At the DFT (PBEsol) level, CrIr6Ti [P4/mmm, no. 123] shows a volume of 14 Å³/atom.
According to DFT (r2SCAN), BaBiBrCa [R-3m, no. 166] has a volume of 40 Å³/atom.
According to M06-SX, MgSeTe3Zn3 [P3m1, no. 156] has a volume of 28 Å³/atom.
At the hybrid DFT (HSE06) level, Al3B3N4As2 [P3m1] shows a volume of 11 Å³/atom.
According to DFT (r2SCAN), BaCaHf2O6 [Amm2, no. 38] has a volume of 14 Å³/atom.
According to hybrid DFT (HSE06), Fe6C3N2 [R-3m] (remark: doubtful: a missing or small moment may come from starting with too little spin, or none) has a volume of 9 Å³/atom.
At the DFT (PBEsol) level, YRu3AlBi [P-6m2] shows a volume of 18 Å³/atom.
At the r2SCAN+rVV10 level, Al3Ni2Rh [P3m1, no. 156] shows a volume of 13 Å³/atom.
According to DFT (r2SCAN), indium(II) sulfide [I4/mmm, no. 139] (under an applied pressure of 1.5 GPa) has a volume of 22 Å³/atom. In the lab, InS (Pnnm) at ambient pressure shows a volume of 23.29 Å³/atom (diffraction).
At the hybrid DFT (HSE06) level, Co4Nb5W [P4/mmm, no. 123] (+1.5% uniaxial deformation along [001]) shows a volume of 15 Å³/atom.
At the MEAM (force field) level, Al5Ni4Ti [P4/mmm, no. 123] (remark: doubtful: it relaxed to a cell whose proportions differ from the given one's by over 8%) shows a volume of 13 Å³/atom.
According to PET-OMat-S (machine-learned potential), Ca4O10Zr3 [I4/mmm, no. 139] (under an applied pressure of 6 GPa) has a volume of 14 Å³/atom.
According to DFT (PBEsol), FrAgSnCl2F4 [C2] (+1.6% biaxial strain in the (001) plane) has a volume of 26 Å³/atom.
According to r2SCAN+rVV10, C2H6Te2 [P212121] has a volume of 14 Å³/atom.
At the DFT (PBEsol) level, CrTi2Te4 [C2/m] (spins parallel) shows a volume of 23 Å³/atom.
According to PET-OMat-S (machine-learned potential), Ni3Pb4Pt2 [P3m1, no. 156] (under an applied pressure of 6 GPa) has a volume of 19 Å³/atom.
At the EAM (force field) level, Fe2Ni5Pd4Pt [Pm, no. 6] (+1.5% isotropic strain within the (001) plane) shows a volume of 13 Å³/atom.
At the MACE-MPA-0 (machine-learned potential) level, RhPt2AlGa [Cmmm] shows a volume of 15 Å³/atom.
At the MACE-MPA-0 (machine-learned potential) level, Fe3Ni [Cmmm, no. 65] shows a volume of 12 Å³/atom.
According to BEEF-vdW, AgBiS [P1, no. 1] (under an applied pressure of 8 GPa) has a volume of 22 Å³/atom.
At the DFT (PBEsol) level, Ba2La2O5 [P4/mmm, no. 123] shows a volume of 20 Å³/atom.
At the MACE-MPA-0 (machine-learned potential) level, NdY2O4Cl [P4/mmm] shows a volume of 18 Å³/atom.
According to DFT (r2SCAN), AgNb3 [P4/nmm, no. 129] has a volume of 18 Å³/atom.
At the hybrid DFT (HSE06) level, half-Heusler TiPtGe [F-43m] (-1.2% biaxial strain in the (110) plane) shows a volume of 17 Å³/atom.
According to DFT (r2SCAN), Ca2O4Ta [I4/mmm, no. 139] has a volume of 14 Å³/atom.
According to hybrid DFT (HSE06), Au2GeS4Zn [Pmn2_1, no. 31] has a volume of 23 Å³/atom.
At the MS-PBEl level, triuranium silicide [I4/mmm, no. 139] (initially C2/m) shows a volume of 18 Å³/atom. Measurements on U3Si (Pm-3m) find a volume of 20.52 Å³/atom (diffraction).
According to DFT (PBEsol), Cu5Ru [P4/mmm, no. 123] has a volume of 12 Å³/atom.
According to HISS, Ti2CrRuN4 [P-6m2] has a volume of 9 Å³/atom.
According to DFT (PBEsol), α-niobium(IV) oxide [I4_1/a, no. 88] (under an applied pressure of 6 GPa) has a volume of 11 Å³/atom. In experiments on NbO2 (I41/a) at ambient pressure, the volume is 11.69 Å³/atom (diffraction).
According to PET-MAD-S 1.6 (machine-learned potential), Sc2Ti2Ir3 [R-3m] (+3% uniaxial strain along [1-100]) has a volume of 18 Å³/atom.
At the rMS-RPBEl level, AgCaPdSi2 [I-4m2, no. 119] shows a volume of 18 Å³/atom.